Computed values

Crystal  Symmetry  Case  experiment  Functional  Remark  Result
Sn₄HgSeTe₄  I4mm, no. 107  -  -  PET-OMAD-S (machine-learned potential)  -  lowest zone-center optical phonon frequency (negative if imaginary) -48.74 cm^-1
HgGaSe2  I4/mcm  at 2 GPa  -  hybrid DFT (HSE06)  -  electronic DOS in a window of about ±0.2 eV centered on the Fermi energy 0.339 states/eV per atom
ordered Sc₀.₆₂₅Ga₀.₃₇₅N  P2/m, no. 10  -  -  PET-OMat-S (machine-learned potential)  without LO-TO splitting  highest-frequency Γ mode without LO–TO splitting 658 cm^-1
Mg₅SSeTe₃  R3m, no. 160  -  -  r2SCANh  -  theoretical VBM–CBM gap 2.77 eV
Sr₃NiNb₂O₉  P3̄m1, no. 164  -  -  optB88-vdW  doubtful: it includes the strain energy of another functional's geometry  formation energy per atom -3.06 eV atom⁻¹
Ca₃GeO₅  P4̄3m, no. 215  -  -  AK13  doubtful  harmonic mean of the directional hole effective masses 2.166 m0
ordered Rb₀.₅K₀.₅N₃  I422, no. 97  -  -  MACE-MPA-0 (machine-learned potential)  -  formation energy per atom -0.23 eV atom⁻¹
Ca₃NiMnO₆  R3̄c, no. 167  -3.6% biaxial strain in the (11-20) plane  unstrained Ca3NiMnO6 (R-3c): ordered moment 2.2 μB (for Mn, neutron powder diffraction)  hybrid DFT (HSE06)  not the ground state  maximum atom-resolved spin moment 2.859 μB; median optical transition energy 9.736 eV
Ca5MnSe6  C2/m  -  -  hybrid DFT (HSE06)  -  magnetization M 0.42 μB/atom
Ru₃Ag₂Co₇  P3m1, no. 156  -  -  DFT (PBEsol)  -  formation energy per atom 0.23 eV atom⁻¹
Zr₄Au₄AlGa₃  P4̄3m, no. 215  +1% uniaxial strain along [001]  -  WC  -  theoretical VBM–CBM gap 0.52 eV
Sn₄Ge₇C₅  Pm, no. 6  -  -  SOGGA  doubtful: it includes the strain energy of another functional's geometry  formation energy per atom 0.51 eV atom⁻¹
Hf₂TaWC₄  C2/m, no. 12  -  -  DFT (r2SCAN)  -  average distance from the Ta site to its 6 nearest neighbors 2.232 Å
HgCdSTe  R3m, no. 160  -  -  SG4  -  lowest zone-center optical phonon frequency (negative if imaginary) 23.66 cm^-1
In₃Al₃Se₂Te₄  Cm, no. 8  -  -  HSE06+D3  -  theoretical VBM–CBM gap 1.92 eV
ordered Ta₁.₅Nb₀.₅O₅  Cm, no. 8  -0.8% biaxial strain in the (001) plane  -  PET-OMat-S+D3(BJ) (machine-learned potential)  -  E(ε) − E(0) 2.570 meV/atom; average in-plane stress (σxx + σyy)/2 (tensile > 0) -3.551 GPa